We ran HSE06 on the (100) surface of Zr2Rh2Ag (P4/mbm) (7.5 Å film) and found that its computed bandgap energy is 0.00 eV.
When PtNi2Cu5(100) surface (I4/mmm, #139) (7.2 Å film) is calculated with HISS, the computed bandgap energy is 0.00 eV.
We ran r2SCAN on RuRhAlSi(110) surface (F-43m, #216) (8.3 Å film) and found that its computed bandgap energy is 0.00 eV.
We ran HSE06 on the (010) surface of La4BBrCl4 (C2/m) (8.2 Å film) and found that its computed bandgap energy is 0.00 eV.
As measured, bulk Li2O (Fm-3m) has a band gap of 8.0 eV. When Li2O(001) surface (P42/mnm, #136) (18.4 Å film) is calculated with HSE06, the computed bandgap energy is 4.49 eV.
We ran PBEsol+DMFT on TiNiPt2Al2 (Pm) and found that its computed bandgap energy is 0.00 eV.
We ran HSE06 on Cs2Rb2OAt2(100) surface (I4/mmm, #139) (11.3 Å film) and found that its computed bandgap energy is 1.95 eV.
When TaTi4C5(001) surface (I4/m, #87) (4.3 Å film) is calculated with r2SCAN, the computed bandgap energy is 0.00 eV.
When ordered Si0.5Sn0.5 (P4322, #95) is calculated with PBEsol, the computed bandgap energy is 0.00 eV.
We ran HSE06 on NaMgCuF6(11-20) surface (P312, #149) (7.7 Å film) (remark: doubtful: the run may have ended in a false, metastable or unconverged electronic or spin state) and found that its computed bandgap energy is 2.77 eV.
When BaCa4TeSe4 (C2/m) is calculated with HSE06, the computed bandgap energy is 2.53 eV.
We ran r2SCAN+D3(BJ)-ATM on WIr5Al4(110) surface (P4/mmm, #123) (8.2 Å film) and found that its computed bandgap energy is 0.00 eV.
We ran HSE06 on La2Ni2Zn(100) surface (Immm, #71) (4.3 Å film) and found that its computed bandgap energy is 0.00 eV.
When HfZr2Ru3(10-10) surface (P-3m1, #164) (11.8 Å film) is calculated with r2SCAN+rVV10+SOC, the computed bandgap energy is 0.00 eV.
We ran HSE06 on the (11-20) surface of TaCrB4 (P6/mmm) (4.6 Å film) and found that its computed bandgap energy is 0.00 eV.
When In2BP3(100) surface (I-4m2, #119) (5.6 Å film) is calculated with mTASK, the computed bandgap energy is 0.00 eV.